DFT results

trigonal C4PbSi3 in P3m1, no. 156, +1.5% uniaxial strain parallel to [11-20] by GGA-PBE → volume 12.5 Å³/atom
orthorhombic As2In3P in Imm2, no. 44 by DFT-LDA → volume 26.6 Å³/atom
orthorhombic AgAuO in Cmme, no. 67, +2.4% uniaxial strain parallel to [100] by PET-OMAD-S (machine-learned potential) → volume 17.1 Å³/atom
tetragonal CoFe2Ni in P4/mmm, no. 123 by r²SCAN+rVV10 → density of states at the Fermi energy 0.911 states/eV per atom, mean carrier speed at the Fermi energy 3.584 10⁵ m/s, spin polarization near the Fermi level -71.00 %, maximum atom-resolved spin moment 2.848 μ_B
α-Al2O3 in R-3c, no. 167 by WC → calculated minimum direct energy gap 5.771 eV; vs experiment: band gap = 8.8 eV (α, direct)
hexagonal Co6MoTi in P-6m2, no. 187, (0001) in-plane biaxial strain of +2.4% by r²SCAN → near-Fermi-level density of states (DOS, window half-width ≈ 0.2 eV) 0.865 states/eV per atom, strain-induced change in total energy 20.61 meV atom⁻¹, average in-plane normal stress (+ tensile, − compressive) 11.64 GPa
monoclinic ordered Hf0.25Zr0.75O2 in C2/m, no. 12 by SevenNet-0 (machine-learned potential) → formation energy per atom -3.36 eV/atom
tetragonal GeIrLa in I41md, no. 109, +1.6% uniaxial strain parallel to [001] by GGA-PBEsol → near-Fermi-level density of states (DOS, window half-width ≈ 0.2 eV) 0.576 states/eV per atom, strain-induced change in total energy 1.859 meV atom⁻¹, uniaxial stress (+ tensile, − compressive) 1.210 GPa
tetragonal O3PbTi in P4mm, no. 99, +3% uniaxial strain parallel to [110] by GGA-PBEsol (remark: doubtful) → lattice parameter c 4.051 Å, mean ε_trans -1.619 %; vs experiment: unstrained O3PbTi (P4mm): a = 3.904, c = 4.157 Å (295 K, experimental ambient value quoted from Joseph et al.)
hexagonal MoSe4Ti in P-6m2, no. 187, under +0.75% shear between [0001] and [11-20] by PBE+D3(BJ) (remark: doubtful) → near-Fermi-level density of states (DOS, window half-width ≈ 0.2 eV) 0.229 states/eV per atom
PdHfO3 in R-3 by GGA-PBE → mass density 8.594 g cm⁻³, average nearest-neighbor distance 2.085 Å, a-axis length 5.491 Å, lattice parameter c 14.78 Å, mean distance d_avg of the 6 nearest atoms from the Pd site 2.276 Å
rhombohedral ordered GaP0.25As0.75 in R3m, no. 160, -4.5% uniaxial strain parallel to [0001] by GGA-PBE → a-axis length 4.057 Å, lattice parameter c 37.62 Å, mass density 4.966 g cm⁻³, average nearest-neighbor distance 2.404 Å, shortest As–X distance (X in the first shell) 2.424 Å, longest As–neighbour distance in the first coordination sphere 2.462 Å
orthorhombic CoHf2Ni3Si4 in C222, no. 21, (100) in-plane biaxial strain of -2.25% by GGA-PBE → a-axis length 5.411 Å, lattice constant b 9.484 Å, lattice parameter c 5.171 Å, mass density 8.814 g cm⁻³, average nearest-neighbor distance 2.352 Å, shortest Ni–X distance (X in the first shell) 2.238 Å
monoclinic ordered Sn0.5Ge0.5Sb2Te4 in Cm, no. 8 by GGA-PBE → formation energy per atom -0.06 eV/atom
Ba2BiTaO6 in C2/m by GGA-PBEsol (remark: doubtful) → hole effective mass (harmonic mean over directions) 0.427 m_0
InGa3Se2S2 in P3m1, +2% uniaxial strain along [11-20] by GW (G0W0 from PBE) → calculated band gap 1.45 eV
α-quartz GeO2 in P3221, +2% biaxial strain in the (10-10) plane by GGA-PBE (remark: doubtful) → hole effective mass (harmonic mean over directions) 8.312 m_0
zinc blende BiGa by GGA-PBE → a-axis length 6.442 Å, mass density 6.926 g cm⁻³, average nearest-neighbor distance 2.789 Å
hexagonal CO2 in P6222, no. 180 by r²SCAN (remark: without LO-TO splitting) → top zone-centre optical mode 1261 cm⁻¹; vs experiment: CO2 (alpha-CO2 (cubic), Pa-3): highest zone-centre phonon = 2344 cm⁻¹ (film, 65 K, infrared transmission spectroscopy)
tetragonal CaO6SnTi2 in P4mm, no. 99 by GGA-PBEsol → mass density 4.729 g cm⁻³, average nearest-neighbor distance 1.960 Å, a-axis length 3.798 Å, lattice parameter c 8.531 Å, mean distance d_avg of the 8 nearest atoms from the Sn site 2.585 Å
anatase-type O2Sn in I41/amd, no. 141 by DFT-LDA (remark: without LO-TO splitting) → top zone-centre optical mode 746 cm⁻¹; vs experiment: O2Sn (rutile (cassiterite), P42/mnm): highest zone-centre phonon = 773 cm⁻¹ (Raman)
orthorhombic ordered In0.8Al0.2P0.8As0.2 in Imm2, no. 44 by SCAN → hole effective mass (harmonic mean over directions) 0.189 m_0
monoclinic F4MnNa in P21/c, no. 14 by PET-OMat-S (machine-learned potential) → volume 13.6 Å³/atom; vs experiment: volume = 12.81 Å³/atom (diffraction)
orthorhombic Ba3HfO9Sn2 in Cmmm, no. 65 by PBEsol+U → calculated minimum direct energy gap 2.173 eV
Mg3ZnSe4 in P3m1 by r²SCAN → volume 25.3 Å³/atom
monoclinic ordered PbZr0.5Hf0.5Se3 in Cm, no. 8 by GW (G0W0 from PBE) → calculated minimum direct energy gap 2.157 eV
NaLiNb2O4 in P-3m1 by GGA-PBE → Debye temperature derived from elastic moduli 635.1 K
cubic AgGaMgPt in F-43m, no. 216 by optB88-vdW → volume 16.9 Å³/atom
trigonal AlMoN2 in P-3m1, no. 164 by r²SCAN → near-Fermi-level density of states (DOS, window half-width ≈ 0.2 eV) 0.274 states/eV per atom, mean carrier speed at the Fermi energy 6.598 10⁵ m/s
MoSe2, sheet, -1% biaxial strain in its plane by HSE06@PBE → conduction band minimum below the vacuum level 3.37 eV
In3AlP2Sb2 in R3m, +0.5% uniaxial strain along [11-20] by SevenNet-l3i5+D3(BJ) (machine-learned potential) → volume 28.5 Å³/atom
orthorhombic Re2TaTi in Pmmm, no. 47 by GGA-PBEsol → near-Fermi-level density of states (DOS, window half-width ≈ 0.2 eV) 0.493 states/eV per atom, mean carrier speed at the Fermi energy 6.138 10⁵ m/s